{"compound": "WSnO5", "space_group": "I4mm", "method": "r2SCAN", "volume [Å³/atom]": 18.6}
{"compound": "B1 MgO", "method": "PET-OMat-S (machine-learned potential)", "volume [Å³/atom]": 9.6, "observed": "volume = 9.34 Å³/atom (296 K, diffraction)"}
{"compound": "Fe", "space_group": "I4/mmm", "method": "r2SCAN", "volume [Å³/atom]": 11.4, "observed": "Fe (Im-3m): volume = 11.64 Å³/atom (10 K, diffraction)"}
{"compound": "TiHfS4", "space_group": "P-4m2", "system": "at a pressure of 8 GPa", "method": "PBE", "volume [Å³/atom]": 18.1}
{"compound": "TaNb3S8", "space_group": "P2/m", "system": "-1.5% biaxial strain in the (001) plane", "method": "PBEsol", "volume [Å³/atom]": 18.6}
{"compound": "AuCoV2", "space_group": "P4/mmm", "method": "MACE-MPA-0 (machine-learned potential)", "volume [Å³/atom]": 14.0}
{"compound": "PbSnAg5O6", "space_group": "P312", "system": "-1.5% [11-20] uniaxial strain", "method": "r2SCAN", "volume [Å³/atom]": 14.6}
{"compound": "BiCdBaF", "space_group": "P4/nmm", "system": "+1% [001] uniaxial strain", "method": "r2SCAN", "volume [Å³/atom]": 27.1}
{"compound": "hexagonal close-packed Nb", "method": "PBE", "volume [Å³/atom]": 18.9, "observed": "Nb (Im-3m): volume = 17.98 Å³/atom (diffraction)"}
{"compound": "ScInO3", "space_group": "Pm-3m", "method": "PBE", "volume [Å³/atom]": 13.4}
{"compound": "cubic AlCs3F6", "space_group": "Fm-3m", "system": "-0.5% [110] uniaxial strain", "method": "PBEsol", "volume [Å³/atom]": 19.6, "observed": "unstrained AlCs3F6 (Fm-3m): volume = 20.26 Å³/atom (diffraction)"}
{"compound": "AlB2-type HfB2", "space_group": "P6/mmm", "method": "PBE", "volume [Å³/atom]": 9.9, "observed": "volume = 9.90 Å³/atom (diffraction)"}
{"compound": "Re2Se3Te", "space_group": "P-3m1", "method": "optB88-vdW", "volume [Å³/atom]": 22.7}
{"compound": "AlNiFeRu", "space_group": "F-43m", "system": "-1.6% [111] uniaxial strain", "method": "MACE-MPA-0 (machine-learned potential)", "volume [Å³/atom]": 12.7}
{"compound": "tetragonal BaTiO3", "space_group": "P4mm", "system": "-1.2% biaxial strain in the (001) plane", "method": "PET-MAD-S 1.6 (machine-learned potential)", "volume [Å³/atom]": 12.9, "observed": "unstrained BaTiO3 (P4mm): volume = 12.86 Å³/atom (diffraction)"}
{"compound": "ideal beta-cristobalite GeO2", "method": "PBE", "volume [Å³/atom]": 21.1, "observed": "GeO2 (P42/mnm): volume = 9.21 Å³/atom (diffraction)"}
{"compound": "AlB5N5P", "space_group": "P3m1", "system": "at a pressure of 8 GPa", "method": "GFN1-xTB (tight binding)", "remark": "doubtful: it relaxed to a cell whose proportions differ from the given one's by over 8%", "volume [Å³/atom]": 8.8}
{"compound": "AuAg", "space_group": "Pmmn", "method": "MACE-MPA-0 (machine-learned potential)", "volume [Å³/atom]": 18.0}
{"compound": "rock-salt NaCl", "method": "LDA", "volume [Å³/atom]": 20.7, "observed": "volume = 22.42 Å³/atom (295 K, diffraction)"}
{"compound": "Cu6TaTi", "space_group": "Pmm2", "method": "EAM (force field)", "remark": "doubtful: it relaxed to a cell whose proportions differ from the given one's by over 8%", "volume [Å³/atom]": 12.9}
{"compound": "scheelite-type SmAsO4", "system": "-3.6% [100] uniaxial strain", "method": "MACE-MPA-0 (machine-learned potential)", "volume [Å³/atom]": 12.6}
{"compound": "Zn2HgSeTe2", "space_group": "P3m1", "system": "at a pressure of 4 GPa", "method": "CHGNet 0.3.0 (machine-learned potential)", "remark": "doubtful: it relaxed to a cell whose proportions differ from the given one's by over 8%", "volume [Å³/atom]": 26.9}
{"compound": "NbTi2HfN4", "space_group": "Pmm2", "system": "at a pressure of 3 GPa", "method": "PBE", "volume [Å³/atom]": 10.4}
{"compound": "IrRu11", "space_group": "Pmm2", "method": "SevenNet-l3i5 (machine-learned potential)", "volume [Å³/atom]": 14.0}